First-principles data

Ni₃PdCo₃Fe₇ (space group #99), strained +3.6% in shear between [001] and [100]
functional: BEEF-vdW
magnetization M: 1.84 μB per atom

Ag₁₂MoCr₂ (space group #87)
functional: DFT (r2SCAN)
magnetization M: 0.79 μB per atom

Heusler Ni₂MnSb, ε = +2% along [001], all other strain components zero
functional: DFT (PBEsol)
magnetization M: 0.99 μB per atom
observed: unstrained Ni2MnSb (L2_1, Fm-3m): saturation moment per atom = 0.88 μB

iron(II) oxide (FeO) (space group #139), in the unit cell of FeN
functional: r2SCAN+SOC
magnetization M: 0.00 μB per atom

MnCoZn2 (space group I4/mmm), at 9 GPa
functional: DFT (PBEsol)
magnetization M: 1.04 μB per atom

ReNiSn (space group F-43m)
functional: DFT (PBEsol)
magnetization M: 0.74 μB per atom

CuLa₂N₃ (space group #71), +2.4% biaxial strain parallel to (100), zero out-of-plane strain
functional: hybrid DFT (HSE06)
magnetization M: 0.04 μB per atom

Ni₂PdPt₂Co₃ (space group #47), [001] axis strained uniaxially by +2.4%
functional: DFT (PBEsol)
magnetization M: 1.02 μB per atom

Ru2IrCo3Ni2 (space group Pmmm), +1.5% biaxial strain in the (001) plane, other dimensions held
functional: DFT-LDA
magnetization M: 0.65 μB per atom

YMg₄Eu₃ (space group #123)
functional: hybrid DFT (HSE06)
magnetization M: 2.79 μB per atom

plutonium monoantimonide (PuSb) (space group #123)
functional: optB86b-vdW
magnetization M: 2.90 μB per atom
observed: PuSb (Fm-3m): saturation moment per atom = 0.335 μB (magnetization along the easy [100] axis)

ZrCr₄Se₈ (space group #164), FM
functional: DFT (r2SCAN)
magnetization M: 0.89 μB per atom

CoCaS₂O₈ (space group #12), ε = +1% along [100], all other strain components zero
functional: DFT (PBEsol)
magnetization M: 0.25 μB per atom

RhCo7 (space group P-6m2), +2.4% biaxial strain in the (11-20) plane, other dimensions held
functional: DFT (PBEsol)
magnetization M: 1.55 μB per atom

Na2MnSnSe4 (space group I-4), -1.2% uniaxial strain along [001]
functional: DFT (PBEsol)
magnetization M: 0.00 μB per atom

CuSrF₄ (space group #88)
functional: hybrid DFT (HSE06)
magnetization M: 0.17 μB per atom

Cr2Co3Sn2 (space group R3m)
functional: DFT (r2SCAN)
remark: doubtful
magnetization M: 0.78 μB per atom

MnZnNa₂Cl₆ (space group #146)
functional: DFT (PBEsol)
magnetization M: 0.50 μB per atom

Al₄NiCuRh₆ (space group #139)
functional: DFT (PBEsol)
magnetization M: 0.12 μB per atom

Rh₂FeTe₄ (space group #2)
functional: DFT-LDA
magnetization M: 0.00 μB per atom

CoAgRu (space group #156), in the unit cell of RuIrCo
functional: DFT (PBEsol)
magnetization M: 0.45 μB per atom

CoPb₂TeO₆ (space group #148), [0001] axis strained uniaxially by +1.2%
functional: DFT (r2SCAN)
magnetization M: 0.30 μB per atom

Ga₂CuRh₄Mn (space group #123)
functional: rMS-RPBEl
magnetization M: 0.50 μB per atom

ZnMnIn₂F₆ (space group #225), ε = -3% along [110], all other strain components zero
functional: HSEsol
magnetization M: 0.50 μB per atom